AM05 predicts that WZ AlAs has a mean atomic volume of 23.0 A^3/atom. When AlAs (F-43m) is measured, the volume is 22.67 Å³/atom (diffraction).